Calculated properties

We ran r2SCAN on cubic Cr₃Ni (Pm3̄n) (biaxial ε∥ = +1%, (001) plane) and found that its volume is 11.1 Å³ per atom. We ran N12-SX on tetragonal aluminum orthovanadate (AlVO₄) (I4₁/amd) and found that its calculated smallest direct gap is 4.616 eV and its median energy of the optical transitions is 7.988 eV. We ran r2SCAN on orthorhombic Ti₃Pt₂NiSi₃ (Imm2) (remark: doubtful) and found that its hole mass (harmonic mean over directions) is 1.129 m_e. We ran LDA on tetragonal Co₂AuSn (P4/mmm) and found that its density of states within about 0.2 eV of the Fermi level is 0.914 states/eV per atom, its mean Fermi velocity is 1.943 10⁵ m/s, its spin polarisation near the Fermi level is -57.15 % and its largest spin moment on one atom is 0.579 μB. When tetragonal Ta₅Ga₃ (I4/mcm) is calculated with PET-MAD-S 1.6 (machine-learned potential), the formation energy is -0.32 eV per atom. In the lab, Ta5Ga3 (I4/mcm) shows a formation enthalpy of -226.4 kJ/mol (powder, direct synthesis calorimetry at 1373 K). We ran PBEsol on ScIn3AlN5 (Imm2) and found that its mean electron effective mass is 0.12 electron masses. When antiperovskite Sr3SnO (Pm-3m) (-2% biaxial strain in the (001) plane) is calculated with AM05, the reflectance at 589 nm is 39.59 %, the refractive index at 589 nm is 3.349, the extinction coefficient at 589 nm is 1.806, the refractive index at 193 nm is 0.846 and the extinction coefficient at 193 nm is 1.328. We ran r2SCAN on triclinic Zn₆S₂Te₃Se (P1) (at 2 gigapascals) and found that its calculated smallest direct gap is 1.858 eV. When tetragonal YSc₂Pd₃ (P4/mmm) (biaxial ε∥ = -0.8%, (001) plane) is calculated with PBEsol (remark: doubtful), the energy relative to the unstrained cell is 1.512 meV/atom. When cubic CaCu₄In (F4̄3m) is calculated with AM05, the density of states within about 0.2 eV of the Fermi level is 0.473 states/eV per atom. When tetragonal Sr₂MgPd₄Sb₃ (P4̄m2) (+3.6% biaxial strain in (100), no Poisson relaxation) is calculated with r2SCAN (remark: doubtful), the energy relative to the unstrained cell is 31.79 meV/atom. When tetragonal K₂CuAuBr₆ (I4/mmm) is calculated with LDA, the formation energy is -1.11 eV per atom.